Simulation summary

According to r²SCAN, Ag$_{2}$V$_{3}$S$_{6}$Te (P-62m, hexagonal) (ε_[1-100] = +2.4%, uniaxial) has an electronic DOS in a window of about ±0.4 eV centered on the Fermi energy of 0.444 states/eV per atom, a strain energy per atom of 3.997 meV per atom and a σ (uniaxial, tension positive) of 3.102 GPa.
At the PBEsol level, NiCu$_{2}$Zn (P4/mmm, tetragonal) (under biaxial strain of -0.8% in the (001) plane) shows a lattice strain perpendicular to the (001) planes of 0.938 %.
At the HSE06 level, Na2LiS3 (Amm2) (+1% biaxial strain in the (001) plane) shows a computed VBM–CBM gap of 1.6 eV.
According to EAM (force field), Pt$_{2}$Cu$_{3}$ (I4/mmm, tetragonal) has a VRH shear modulus G of 51.59 GPa, a modulus of elasticity (Hill average) of 139.1 GPa, an elastic tensor component C$_{11}$ of 216.5 GPa, an elastic tensor component C$_{12}$ of 101.2 GPa, an elastic tensor component C$_{13}$ of 136.8 GPa and an elastic tensor component C$_{33}$ of 186.7 GPa.
According to PBEsol, a two-dimensional (2D) nanosheet of PbI$_{2}$ (lead(II) iodide) (remark: without LO-TO splitting) has a top zone-centre optical mode of 123 cm-1.
According to PBEsol, MgZn6O7 (C2/m) has a formation energy per atom of -1.6 eV per atom.
At the PBEsol level, Ga3As2Sb (I-4m2) (remark: doubtful: the k-mesh, or the interpolation on it, may be too coarse) shows a bulk elastic modulus of 59 GPa.
At the PBE+D3(BJ) level, W3VS7Se (P3m1) (+2.4% biaxial strain in the (0001) plane) shows an electronic DOS in a window of about ±0.4 eV centered on the Fermi energy of 0.172 states/eV per atom, a spin polarization around the Fermi energy of -27.51 %, a largest local magnetic moment (spin contribution) of 0.705 Bohr magnetons, a strain energy per atom of 16.34 meV per atom and a mean biaxial stress (tension positive) of 6.140 GPa.
At the PBE level, Ca$_{3}$Hg$_{2}$ (P4/mbm, tetragonal) shows a lattice constant a of 8.546 angstrom, a lattice parameter c of 4.231 angstrom, a ρ of 5.604 g/cm3, a mean nearest-neighbor separation of 3.251 angstrom, a shortest Hg–neighbor distance in the first coordination shell of 3.239 angstrom and a largest Hg–ligand distance in the first coordination shell of 3.394 angstrom. Measurements on it find a = 8.476, c = 4.197 Å (U3Si2 type).
At the GFN1-xTB (tight binding) level, InGa2N3 (Cm) shows a volume of 14 Å^3/atom.
At the r²SCAN level, Co5Pt2Cu (P3m1) shows an electronic DOS in a window of about ±0.2 eV centered on the Fermi energy of 0.763 states/eV per atom, a spin polarization around the Fermi energy of -62.75 % and a largest local magnetic moment (spin contribution) of 2.059 Bohr magnetons.
According to PBE, CrN (chromium mononitride) (I4/mmm, tetragonal) (under biaxial strain of -2.4% in the (001) plane) has an electronic DOS in a window of about ±0.4 eV centered on the Fermi energy of 0.563 states/eV per atom, a largest local magnetic moment (spin contribution) of 2.286 Bohr magnetons, a strain energy per atom of 23.50 meV per atom and a mean biaxial stress (tension positive) of -17.76 GPa. When unstrained CrN (orthorhombic antiferromagnetic, Pnma) is measured, the ordered moment is 2.36 μB (for Cr, neutron diffraction).
At the WC level, ordered Sc$_{0.5}$Al$_{0.5}$N (P3m1, trigonal) (using the GaAlN$_{2}$ cell parameters) shows a computed VBM–CBM gap of 2.9 eV.
According to PBE, ScLuAl2O6 (P-3m1) has a m$_{e}$* of 0.42 m₀.
At the revPBE level, LiVH$_{4}$ (I4$_{1}$md, tetragonal) (remark: not the ground state) shows a magnetization M of 0.3 μB per atom.
According to HSE06, GaAlO$_{3}$ (Cm, monoclinic) has a computed VBM–CBM gap of 4.7 eV. When GaAlO3 (alloy, R-3c) is measured, the band gap is 6.45 eV (film, XPS energy-loss onset).